Calculated properties

compound & space group & system & method & V/N [Å³/atom] & lab value \\
\hline
lithium lanthanum cadmium phosphide (LiLaCdP₂) & Pmmm, orthorhombic & at 2.5 GPa & GGA-PBEsol & 18.5 & - \\
HfTi₂SiO₈ & Pm, monoclinic & +1.5% uniaxial strain along [010] & MACE-MPA-0+D3(BJ) (machine-learned potential) & 10.3 & - \\
molybdenum vanadium selenide (MoV₃Se₈) & C2/m, monoclinic & -0.8% biaxial strain in the (001) plane & GGA-PBEsol & 18.3 & - \\
bismuth tantalum carbide (BiTaC₂) & P3m1, trigonal & - & PBE+D3(BJ) & 17.4 & - \\
molybdenum nitride (MoN) & P6₃/mmc, hexagonal & +0.8% uniaxial strain along [0001] & r²SCAN & 10.1 & unstrained MoN (P63mc): volume = 10.01 Å³/atom (diffraction) \\
Ga4ScAlN6 & Cm & - & r2SCAN+D3(BJ)-ATM & 11.6 & - \\
In₃GaP₂As₂ & Cm, monoclinic & - & WC & 25.8 & - \\
intermetallic MnPtNi₆ & P4/mmm, tetragonal & - & GGA-PBE & 11.9 & - \\
half-Heusler DyPtBi & - & -1% biaxial strain in the (001) plane & PET-OMat-S (machine-learned potential) & 25.2 & - \\
Ga4Al2P3Sb3 & P-4m2 & - & SevenNet-0 (machine-learned potential) & 24.8 & - \\
holmium manganese phosphide (HoMn₄P₂) & P4₂/mnm, tetragonal & - & GGA-PBE & 12.9 & - \\
GeSi3 & R3m & -3% biaxial strain in the (0001) plane & PET-OMat-S (machine-learned potential) & 20.1 & - \\
niobium oxide (NbO₂) & I4₁/amd, tetragonal & +1% uniaxial strain along [110] & PET-MAD-S 1.6 (machine-learned potential) & 12.0 & unstrained NbO2 (I41/a): volume = 11.59 Å³/atom (diffraction) \\
Cd4SSe2Te & Pm & -0.75% uniaxial strain along [010] & Stillinger-Weber (force field) & 28.3 & - \\
Hg4MgSeTe4 & I-4 & -1.5% uniaxial strain along [110] & MACE-MPA-0 (machine-learned potential) & 35.1 & - \\
SrBiSbO6 & P312 & at 10 GPa & PBE+D3 & 14.4 & - \\